According to rev-vdW-DF2, a 2D form of boron nitride in Fmm2 (3L) has a cleavage energy Ecl of 0.37 J m⁻².
According to PBEsol, the (001) surface of β-RuP4 in P-1 (4.7 Å film) has a WF of 4.92 eV.
According to PBEsol, a (11-20)-oriented surface of Au2AgSn in P-6m2 (6.3 Å slab) has a surface formation energy of 0.75 J m⁻².
At the PBEsol level, TiSiCSn in P3m1 shows a total magnetic moment per atom of 0.29 Bohr magnetons per atom.
According to PBEsol, In3SbAs2 in Cmc2_1 has an average bond length from As to its 4 closest atoms of 2.644 angstrom.
At the PBEsol level, a sheet of GaS shows an ionization potential of 6.31 eV.
At the GLLB-SC level, a 2D form of α-mercury(II) iodide in P4_2/nmc (3L) shows a mh* (harmonic average over directions) of 0.595 m₀.
Experiment gives Fe0.5Ni0.5 (alloy, Fm-3m) a saturation moment per atom of 1.65 μB (magnetisation). According to PBEsol, tetrataenite (NiFe) has a total magnetic moment per atom of 1.62 Bohr magnetons per atom.
At the PBEsol level, a (110)-oriented surface of CoNiB2 in Amm2 (6.2 Å slab) shows a mean nearest-neighbour distance of 1.913 angstrom, a slab thickness between the outermost nuclei of 5.021 angstrom and a minimum interatomic distance of 1.777 angstrom.
According to r2SCAN, Ga3Sb2P in Imm2 has a lattice parameter a of 4.175 angstrom, a b lattice parameter of 12.52 angstrom and a c lattice constant of 5.896 angstrom.
According to PBEsol, the point defect O_i^0 in Sr3CuFe2O6 in P4/mmm (48-atom simulation cell) has a maximum displacement of a host atom from its unrelaxed position of 0.191 angstrom.
According to PET-MAD-S 1.6 (machine-learned potential), Ta3Mo in Fm-3m has a polycrystalline shear modulus in the Voigt-Reuss-Hill approximation of 55.30 GPa, a Young's modulus E in the Hill approximation of 148.9 GPa, a mixing energy relative to Mo and Ta in the Im-3m structure of -74.55 meV atom⁻¹, an isotropic Poisson ratio (VRH) of 0.346, an isotropic aggregate VP of 3.926 km/s and a S-wave velocity of the polycrystalline material of 1.905 km/s.
At the PET-OMAD-S+D3(BJ) (machine-learned potential) level, a 2D form of BiSbSeTe2 in C2/m (2L) shows a cleavage energy Ecl of 0.71 J m⁻².
According to r2SCAN, B substituting for Ge in GeC7 in P-43m (1 in 8) has a computed largest energy gap near the Fermi level of 2.728 eV and a computed E_gap (HOMO-LUMO) of 0.000 eV.
At the LDA level, the point defect In_Si (site 2 of 3) in wollastonite (monocalcium silicate) in P-1 (1 of 6 replaced) (remark: doubtful: it includes the strain energy of another functional's geometry) shows an energy of substitution of 8.00 eV.
At the PBE level, a (11-20)-oriented surface of In2BAs3 in P3m1 (4.1 Å slab) shows a computed energy band gap of 1.47 eV.
According to LDA, a (100)-oriented surface of Mg3Zn2O5 in C2/m (8.6 Å slab) (remark: doubtful: it includes the strain energy of another functional's geometry) has a surface formation energy of 3.22 J m⁻².
At the PBE level, Si4Ge3C in P-43m shows a DOS within ~0.4 eV of EF of 0.089 states/eV per atom.
At the rev-vdW-DF2 level, SnPtSSe3 in C2/m shows a lattice parameter a of 23.27 angstrom, a b lattice parameter of 3.766 angstrom, a c lattice constant of 6.515 angstrom, a mass density of 7.044 g/cm^3, a mean nearest-neighbour distance of 2.517 angstrom and a conventional unit cell angle β of 105.7 °.
At the PBE level, a (110)-oriented surface of RuCuAl2 in P4/mmm (8.6 Å slab) shows a computed energy band gap of 0.00 eV.
At the r2SCAN level, Zn2STe in P3m1 (remark: doubtful) shows a relative permittivity εr (electronic contribution, averaged over directions) of 6.674 and a mean long-wavelength refractive index of 2.583.
According to PBE+D3(BJ), a 2D form of diindium pentatelluride in Cmc2_1 (1L) has an ionization potential of 4.96 eV.
According to PBEsol, Cd2Zn2S3Se in P3m1 has a lattice parameter a of 3.993 angstrom and a c lattice constant of 13.19 angstrom.
As measured, AlRu (Pm-3m) has a volume of 13.39 Å³/atom (diffraction). According to PET-OMAD-S (machine-learned potential), AlRu in R-3m has an average volume per atom of 13.2 Å³ per atom.
At the PBEsol level, Si3C2Ge in I-4m2 (remark: without LO-TO splitting) shows an ω_max(Γ) of 738 cm^-1.
According to MACE-MPA-0 (machine-learned potential), the (110) surface of L10 NiMn in P4/mmm (10.2 Å film) has a surface formation energy of 1.71 J m⁻².
According to PBE, a (010)-oriented surface of hafnium zirconate in P2_1/m (7.2 Å slab) has an electron affinity χ of 2.35 eV.
At the GFN1-xTB (tight binding) level, Ga2AlAs3 in Pm shows a polycrystalline shear modulus in the Voigt-Reuss-Hill approximation of 26.65 GPa, a Young's modulus E in the Hill approximation of 69.28 GPa, a max. Γ phonon freq. (computed cell) of 332.3 cm^-1, an isotropic Poisson ratio (VRH) of 0.300, a Vickers hardness predicted by an empirical model of 4.024 GPa and an isotropic aggregate VP of 4.466 km/s.
According to PBE, a (110)-oriented surface of Ga2PAs in Pmc2_1 (10.3 Å slab) has a mean nearest-neighbour distance of 2.376 angstrom, a slab thickness between the outermost nuclei of 8.662 angstrom and a minimum interatomic distance of 2.279 angstrom.
At the WC level, a (100)-oriented surface of hafnium orthosilicate in P-42_1m (6.7 Å slab) shows an electron affinity χ of 4.21 eV.
According to HSE06@PBE, a (001)-oriented surface of GeSiO4 in P2_1/c (9.4 Å slab) has a computed direct gap Eg,dir of 4.500 eV.
At the r²SCAN+rVV10 level, the point defect Cu_i^0 in MoTaS4 in P-6m2 (24-atom simulation cell) shows a DOS within ~0.4 eV of EF of 0.238 states/eV per atom.